Simulation summary

## Ba3 Fe2 Ge1 O9 (P-3m1), using the Ba3Fe2SnO9 cell parameters
r2SCAN results
density of states within about 0.4 eV of the Fermi level: 0.327 states/eV per atom
spin polarisation near the Fermi level: -1.53 %
largest spin moment on one atom: 3.518 μB

## Cu7 Sn1 (Fm-3m)
HSE06 results
remark: doubtful: it includes the strain energy of another functional's geometry
formation energy: 0.0 eV/atom

## Pd7 Tl1 (Fm-3m), using the Pd7Al cell parameters
OFR2 results
calculated band gap: 0.0 eV

## Co3CuAl3 (R3m), +3% uniaxial strain along [0001]
GAM results
density of states within about 0.2 eV of the Fermi level: 0.699 states/eV per atom
spin polarisation near the Fermi level: -54.98 %
largest spin moment on one atom: 1.901 μB

## Br3 C1 F1 (Pnma), at 3 GPa
GLLB-SC results
hole mass (harmonic mean over directions): 2.262 m_e

## Ag2 Cr1 F1 S2 (P-3m1), parallel spins
M06-SX results
largest spin moment on one atom: 3.186 μB

## Mo1 Nb2 O8 (Cmm2), at 2.5 GPa
MS-PBEl results
hole mass (harmonic mean over directions): 2.284 m_e

## Pd8Ni3Pt (P1), +1.6% uniaxial strain along [100], other dimensions held
PBEsol results
net magnetic moment: 0.5 μB/atom

## Lu1 S2 (C2/m)
HSE06 results
lattice constant a: 8.720 Å
lattice constant b: 4.185 Å
lattice constant c: 7.195 Å
density: 6.075 g/cm³
mean distance to the nearest neighbour: 2.475 Å
β of the conventional cell: 95.36 °

## Al2 As3 In1 (Imm2)
PBEsol results
calculated smallest direct gap: 1.028 eV

## Al2 Ga1 P3 (P3m1), uniaxial strain ε = -1.6% along [0001]
HSE06 results
calculated band gap: 2.2 eV

## Ga2 Mn1 Se4 (I-4), uniaxial strain ε = +1% along [001]
MACE-MPA-0 (machine-learned potential) results
volume: 26 Å³/atom
experimental value: unstrained Ga2 Mn1 Se4 (I-4): volume 24.76 Å³/atom (diffraction)

## Pb1 Sr1 Te4 Zn2 (P2/m)
TASK results
calculated band gap: 0.2 eV

## As4 Bi1 Ga8 P2 Sb1 (I-42m)
r2SCAN results
volume: 24 Å³/atom

## ordered In0.5Ga0.5Sb0.75As0.25 (Pm)
PBEsol results
volume: 30 Å³/atom

## Zr3V (Cmcm)
r2SCAN results
density: 6.468 g/cm³
mean distance to the nearest neighbour: 2.822 Å
lattice constant a: 9.918 Å
lattice constant b: 10.06 Å
lattice constant c: 3.340 Å
mean distance from the Zr site to its 14 nearest neighbours: 3.249 Å